DFT (PBEsol) run on orthorhombic Ba4SeTe3 (space group Cmmm, #65), -0.8% biaxial strain in the (001) plane (remark: without LO-TO splitting) finished: highest zone-center phonon = 124 cm-1
DFT (PBEsol) run on Cs2CdZn2O4 (space group C2/m) finished: computed band gap = 1.44 eV
r2SCAN meta-GGA run on SnGeHfO6 (space group P312) finished: computed band gap = 2.49 eV
SevenNet-0+D3(BJ) (machine-learned potential) run on Si2CN4 (space group Aea2), +1% biaxial strain in the (001) plane, other dimensions held finished: energy relative to the unstrained cell = 3.248 meV/atom, mean in-plane stress, positive in tension = 3.947 GPa
HLE16 run on monoclinic cesium rubidium selenide Cs3Rb5Se4 (space group Pm, #6) finished: computed smallest direct gap = 3.222 eV
r2SCAN meta-GGA run on orthorhombic Ti-Mo-Al compound TiMo2Al (space group Ama2, #40) finished: density of states within about 0.2 eV of the Fermi level = 0.979 states/eV per atom
PET-OMat-S (machine-learned potential) run on hexagonal Co-Pt-Ni compound Co4PtNi (space group P6/mmm, #191) (remark: without LO-TO splitting) finished: highest zone-center phonon = 277 cm-1
SOGGA run on hexagonal iridium telluride Ir2Te (space group P6_3/mmc, #194) finished: density of states within about 0.2 eV of the Fermi level = 0.967 states/eV per atom
r2SCAN meta-GGA run on trigonal Cd5ZnSTe5 (space group P3m1, #156) (remark: without LO-TO splitting) finished: highest zone-center phonon = 273 cm-1
DFT (PBEsol) run on BaSr2CaSe4 (space group Cmmm), +0.75% biaxial strain in the (010) plane (remark: without LO-TO splitting) finished: highest zone-center phonon = 191 cm-1
r2SCAN meta-GGA run on MnFeO3 (space group R3) finished: magnetic moment = 0.80 μB/atom
evGW@r²SCAN run on Ba2LaTaSe6 (space group R-3) finished: computed smallest direct gap = 1.745 eV
MACE-MPA-0 (machine-learned potential) run on cubic Hf-Ru-Ir-Al compound HfRuIrAl (space group F-43m, #216) finished: longitudinal speed of sound in a polycrystal = 5.217 km/s, transverse speed of sound in a polycrystal = 2.726 km/s, elastic Debye temperature = 364.4 K
DFT (PBEsol) run on orthorhombic lutetium tungsten oxide LuWO4 (space group Cmmm, #65) (remark: doubtful: a missing or small moment may come from starting with too little spin, or none) finished: computed band gap = 0.00 eV
TASK run on tetragonal zinc silicate (space group I-42m, #121), at 6 GPa finished: computed smallest direct gap = 5.164 eV [experiment: Zn2SiO4 (willemite, R-3) at ambient pressure: band gap = 5.4 eV]
rVV10 run on orthorhombic lutetium sulfide (space group Pnma, #62), on the lattice of Sb2S3 (remark: without LO-TO splitting) finished: highest zone-center phonon = 296 cm-1 [experiment: Lu2S3 (R-3c): highest zone-centre phonon = 312 cm⁻¹ (doped, highest Raman peak)]
vdW-DF2 run on 3R-tungsten diselenide, +0.5% biaxial strain in the (0001) plane finished: energy relative to the unstrained cell = 0.618 meV/atom, mean in-plane stress, positive in tension = 0.864 GPa
r2SCAN meta-GGA run on rhombohedral nickel palladium copper phosphide NiPd2Cu3P6 (space group R-3, #148) finished: formation energy = -0.11 eV/atom
MACE-MPA-0 (machine-learned potential) run on trigonal Rb2Sn2PSb (space group P3m1, #156) finished: volume = 34.8 Å³/atom
HSE06 hybrid DFT run on orthorhombic C3Si7 (space group Imm2, #44) finished: computed band gap = 0.00 eV
optB88-vdW run on rhombohedral hafnium titanium germanide HfTiGe2 (space group R-3m, #166) finished: density of states within about 0.2 eV of the Fermi level = 0.293 states/eV per atom, mean Fermi velocity = 3.859 10⁵ m/s
r²SCAN+D3(BJ) run on MgGa2Se4 (space group P-42m) finished: hole mass (harmonic mean over directions) = 0.814 m_e
HSE06 hybrid DFT run on AgIn2GaF6 (space group P-3m1) finished: computed smallest direct gap = 3.931 eV
r2SCAN meta-GGA run on orthorhombic Ti-Pd compound Ti5Pd (space group Cmmm, #65), +3% uniaxial strain along [100], other dimensions held finished: computed band gap = 0.00 eV